With PET-MAD-S 1.6+D3(BJ) (machine-learned potential), we obtain for In3GaPAs3 [Pm] (-1.2% biaxial strain in the (100) plane) a strain energy per atom of 1.898 meV/atom and a mean in-plane stress σ∥ (positive = tensile) of -0.994 GPa. Calculations on In2Ga2P3Sb [Amm2] with PET-OMAD-S (machine-learned potential) yield a bulk modulus of 62 GPa. Calculations on CaFCl [P4/nmm] with MS2 yield a calculated bandgap energy of 6.26 eV. Calculations on Na2NiO2 [Immm] with LDA (remark: without LO-TO splitting) yield a highest phonon wavenumber at q = 0 (without LO–TO splitting) of 619 cm⁻¹. Calculations on Hg₆ZnSeTe₆ [R3m] (ε_biax = +1% in the (0001) plane) with PET-OMAD-S (machine-learned potential) yield a strain energy per atom of 1.512 meV/atom and a mean in-plane stress σ∥ (positive = tensile) of 0.730 GPa. Calculations on NaPb₂ReO₆ [Fm3̄m] with PBEsol yield a cell volume per atom of 13.4 Å³/atom. With PBE, we obtain for CdZnO₂ [P3m1] a density ρ of 5.951 g cm⁻³, a nearest-neighbor distance averaged over all atoms of 2.050 Å, an a of 3.443 Å, a lattice parameter c of 5.703 Å and a mean distance between the cadmium site and the 4 closest atoms of 2.200 Å. In experiments on Ag2Te (P21/c), the band gap is 0.06 eV. With B3LYP, we obtain for antifluorite Ag2Te [Fm-3m] (remark: doubtful: the run may have ended in a false, metastable or unconverged electronic or spin state) a calculated bandgap energy of 0.00 eV. With PBE, we obtain for TiNbN₂ [I4₁/amd] a heat of formation of -1.36 eV atom⁻¹. With LDA, we obtain for InAuSb₂ [P4̄m2] an electronic DOS in a window of about ±0.2 eV centered on the Fermi energy of 0.572 states/eV per atom, an avg. Fermi velocity vF of 6.136 10⁵ m/s, an elastic tensor component C11 of 70.44 GPa, an elastic tensor component C12 of 49.43 GPa, an elastic tensor component C13 of 53.80 GPa and an elastic tensor component C33 of 48.36 GPa. Calculations on ZrNbCN [P4mm] with r2SCAN yield an electronic DOS in a window of about ±0.4 eV centered on the Fermi energy of 0.367 states/eV per atom. With LDA, we obtain for GeSi5N8 [Pm] (+0.8% biaxial strain in the (010) plane) a cell volume per atom of 10.7 Å³/atom. With r2SCAN, we obtain for Li4MnNi3O8 [R-3m] a maximum site-projected spin moment of 2.860 μ_B. With PET-OMat-S (machine-learned potential), we obtain for zinc-blende InP [F-43m] (-1.5% uniaxial strain along [110]) a strain energy per atom of 1.574 meV/atom and a tension-positive uniaxial stress of -1.273 GPa. With revPBE, we obtain for TiBiSc₂O₆ [R3] (fixed TiBiFe₂O₆ cell) a maximum site-projected spin moment of 0.275 μ_B. With LDA, we obtain for RbGaH4 [I-4m2] a direction-averaged hole mass mh (harmonic mean) of 0.859 mₑ. With r2SCAN, we obtain for KCaLuH₆ [P6̄m2] a cell volume per atom of 11.9 Å³/atom. With PBE, we obtain for InAlGaN3 [Cm] an a of 12.12 Å, a b-axis length of 3.293 Å, a lattice parameter c of 7.905 Å, a density ρ of 5.527 g cm⁻³, a nearest-neighbor distance averaged over all atoms of 1.962 Å and a β angle of the conventional unit cell of 105.1 degrees. Measurements on In3AlP4 (alloy, P63mc) find a band gap of 2.05 eV (nanostructure, 300 K, cathodoluminescence). With HSE06@PBE, we obtain for In₃AlP₄ [Amm2] a calculated direct gap Eg,dir of 1.634 eV. Calculations on BaSrMgReO₆ [F4̄3m] with PET-OMat-S (machine-learned potential) yield a minimum optical phonon frequency ω_min at the Γ point (imaginary modes negative) of 54.82 cm⁻¹. With PBE+D3, we obtain for SnGe [R3m] (+1.6% biaxial strain parallel to (0001), zero out-of-plane strain) an electronic DOS in a window of about ±0.2 eV centered on the Fermi energy of 0.120 states/eV per atom, a strain energy per atom of 4.633 meV/atom and a mean in-plane stress σ∥ (positive = tensile) of 1.513 GPa. With PBEsol, we obtain for InGaNAs [P3m1] (+2.4% strain along [112̄0], no Poisson relaxation) a nearest-neighbor distance averaged over all atoms of 2.203 Å, a shortest center-to-vertex distance in the As coordination polyhedron of 2.376 Å and a longest As–neighbour distance in the first coordination sphere of 2.692 Å. When PbSe (Fm-3m) at ambient pressure is measured, the volume is 28.45 Å³/atom (120 K, diffraction). Calculations on rocksalt PbSe (1 GPa) with PBEsol yield a cell volume per atom of 27.9 Å³/atom. With MS2, we obtain for HfTiNb₂C₂N₂ [P3m1] (+2% uniaxial deformation along [112̄0]) an electronic DOS in a window of about ±0.2 eV centered on the Fermi energy of 0.212 states/eV per atom.